the Mg2S2SeZn(100) surface [Cmc21] (6.0 Å film) was studied in DFT-PBEsol, where its calculated bandgap energy equals 2.73 eV. Within DFT (LDA), a Pd-on-Pt substitution (Pd_{Pt}) (site 3 of 3) in Co3Pt5 [P4/mmm] (20% Pd) is found to have a mean density of states in a window of roughly ±0.4 eV centred on E_F of 1.186 states/eV per atom, a spin polarisation in the vicinity of the Fermi level of -48.59 %, a net spin magnetic moment per cell of 7.448 μ_B and a max. atomic spin moment m_s of 1.952 μ_B. the EuFSbZn(101) surface [P4/nmm] (7.7 Å film) was studied in SevenNet-0 (machine-learned potential), where its γ_surf equals 0.44 J/m^2. Within DFT-r2SCAN, N substituting for C (site 2 of 2) in Ti5Al2C3 [R-3m] (16.7% N) is found to have an a of 3.055 Å, a lattice parameter c of 48.33 Å, an average distance from the dopant site to its 6 nearest neighbors of 2.113 Å and a relative change in volume per atom of -0.942 %. A two-dimensional (2D) nanosheet of MoNbS4 [Pmmn] (1 layer) was studied in r2SCAN+D3(BJ), where its WF equals 6.17 eV. the S6Sc5Y(010) surface [C2/m] (16.5 Å film) was studied in DFT-PBEsol, where its WF equals 3.13 eV. Within PBEsol+DMFT, AlMn3V2 [P4/mmm] is found to have a largest long-lived d-shell local moment in the paramagnetic state of 0.561 μ_B and a max. instantaneous d moment of 1.984 μ_B. A Mg-on-Li substitution (Mg_{Li}) in CaLiSi2 [Pnma] (25% Mg) was studied in DFT-PBEsol, where its mean density of states in a window of roughly ±0.4 eV centred on E_F equals 0.257 states/eV per atom. the EuGe4In2Ir4(100) surface [I-42m] (10.4 Å film) was studied in DFT-r2SCAN, where its WF equals 4.61 eV. Within DFT-PBEsol, Al3As2GaIn2P4 [Cm] is found to have an atomic volume of 22.8 A^3/atom. Within HSE12s, Ni3WZn2 [P4/mmm] is found to have a calculated bandgap energy of 0.00 eV. Within r2SCAN+D3(BJ), the (010) surface of BaZnO2 [Pna21] (3.7 Å film) is found to have an electron affinity of 1.11 eV. Within MACE-MPA-0 (machine-learned potential), Al5Ni2RuTi2 [P4/mmm] is found to have an atomic volume of 14.1 A^3/atom. Within DFT-r2SCAN, the AgEuFSe(100) surface [P4/nmm] (10.2 Å film) (remark: doubtful: it includes the strain energy of another functional's geometry) is found to have a γ_surf of 0.80 J/m^2. Within SCAN+rVV10, a neutral C interstitial in Mg6GaSn [P4/mmm] (32-atom cell) is found to have a mean density of states in a window of roughly ±0.4 eV centred on E_F of 0.360 states/eV per atom. Within DFT-r2SCAN, the La2O3(0001) surface [R-3c] (10.3 Å film) is found to have an electron affinity of 0.55 eV. In the lab, La2O3 (P-3m1) shows an electron affinity of 1.9 eV. ordered ZnAl1.5Ga0.5Se2S2 [P222] was studied in DFT-HSE06, where its calculated bandgap energy equals 2.95 eV. The (010) surface of NbVMo3 [Cmcm] (15.6 Å film) was studied in SG4 (remark: doubtful: it includes the strain energy of another functional's geometry), where its γ_surf equals 3.37 J/m^2. Sc6CuTe2 [P-62m] was studied in DFT-HSE06, where its elastic constant C33 equals 120.2 GPa, its elastic constant C44 equals 61.22 GPa, its Poisson's ratio (Hill) equals 0.231, its polycrystalline P-wave velocity equals 5.363 km/s, its transverse sound velocity v_t of the polycrystalline aggregate equals 3.172 km/s and its elastic Debye temperature θ_D equals 373.6 K. Within DFT-PBEsol, neutral antisite Cu on the Y sublattice (Cu_{Y}) in CuSiY [P-6m2] (36-atom cell) (remark: doubtful: it relaxed to a cell whose proportions differ from the given one's by over 8%) is found to have a mean density of states in a window of roughly ±0.4 eV centred on E_F of 0.585 states/eV per atom. Ga3Mg3NiPd2 [P-62m] was studied in DFT (LDA) (remark: doubtful: it includes the strain energy of another functional's geometry), where its enthalpy of mixing ΔH_mix from the P-62m end members MgPdGa and MgNiGa equals -25.14 meV/atom. A neutral vacancy on the Ru sublattice (V_{Ru}) in IrRu2Si3 [P4/mmm] (24-atom cell) was studied in TPSS, where its mean density of states in a window of roughly ±0.4 eV centred on E_F equals 0.386 states/eV per atom. Within DFT-r2SCAN, the NiSn3(0001) surface [P63/m] (4.0 Å film) is found to have a γ_surf of 0.55 J/m^2. Within vdW-DF2, PrRh2Si2 [I4/mmm] is found to have a mean density of states in a window of roughly ±0.2 eV centred on E_F of 0.914 states/eV per atom, a spin polarisation in the vicinity of the Fermi level of 46.62 % and a max. atomic spin moment m_s of 1.995 μ_B. In experiments on it, the ordered moment is 2.99 μB (polycrystal, for Pr, neutron diffraction).